DFT results

[r²SCAN] tetragonal Zr3Ru2Pt in P4/mmm, tetragonal, biaxial ε∥ = +2%, (001) plane: N(E) within ~0.2 eV of EF = 0.742 states/eV per atom, strain energy = 8.187 meV per atom, avg. in-plane stress (+ = tension) = 3.373 GPa
[r²SCAN] tetragonal WFeRu6 in P4/mmm, tetragonal (remark: not the ground state): cell volume per atom = 13.7 Å3/atom
[GGA-PBEsol] orthorhombic CuTiO3 in Pnma, orthorhombic: ΔHf = -1.98 eV atom⁻¹
[GGA-PBEsol] tetragonal ScTa4Fe5 in P4/mmm, tetragonal: cell volume per atom = 14.0 Å3/atom
[r2SCAN+SOC] tetragonal Ti4AuIn3 in P4/mmm, tetragonal: ΔHf = -0.31 eV atom⁻¹
[r²SCAN] BaCu2O4 in I41/a: theoretical Eg (direct) = 0.967 eV
[PET-OMat-S (machine-learned potential)] tetragonal CoRh6Au in P4/mmm, tetragonal (remark: not the ground state): polycrystalline shear modulus in the Voigt-Reuss-Hill approximation = 95.79 GPa, aggregate Young's modulus Y (VRH) = 248.2 GPa, highest Γ-point phonon frequency of the simulation cell = 218.3 1/cm, Poisson's ratio νH in the Hill approximation = 0.295, polycrystalline longitudinal elastic wave velocity vl = 5.083 km/s, transverse wave speed cT in a polycrystalline solid = 2.740 km/s
[MACE-MPA-0 (machine-learned potential)] USbSe in P4/nmm: polycrystalline shear modulus in the Voigt-Reuss-Hill approximation = 42.44 GPa, aggregate Young's modulus Y (VRH) = 105.2 GPa, elastic tensor component C11 = 120.0 GPa, elastic tensor component C12 = 81.37 GPa, elastic tensor component C13 = 22.34 GPa, elastic tensor component C33 = 122.2 GPa
[r²SCAN] orthorhombic Cd2ZnSSe2 in Cmc21, orthorhombic: harmonic mean of the directional hole effective masses = 0.347 m_e
[RPA@r2SCAN] Au2AgZn in P4/mmm: ΔHf = -0.17 eV atom⁻¹
[rMS-RPBEl] Pt7Cu in Fm-3m, at 10 GPa: cell volume per atom = 14.1 Å3/atom; vs experiment: Pt7Cu (Fm-3m) at ambient pressure: volume 14.77 Å³/atom (diffraction)
[GGA-PBEsol] rhombohedral Ca6W2N6O in R-3, rhombohedral, pressure: 9 GPa: harmonic mean of the directional hole effective masses = 0.783 m_e, median photon energy of the optical transitions = 4.589 eV